Benchmark for C3H6N8 (P-1)

Volume: calculated: r2SCAN+rVV10 8.22 Å³/atom; r2SCAN+D4 8.363 Å³/atom; r2SCAN+D3(BJ)-ATM 8.4 Å³/atom; r2SCAN+D3(BJ) 8.328 Å³/atom; rVV10 8.458 Å³/atom; BEEF-vdW 9.479 Å³/atom; PET-OMAD-S+D3(BJ) (machine-learned potential) 8.209 Å³/atom; HSE06+D3(BJ) 8.583 Å³/atom; PET-OMat-S+D3(BJ) (machine-learned potential) 8.73 Å³/atom | experiment: 8.57 Å³/atom (150 K, diffraction)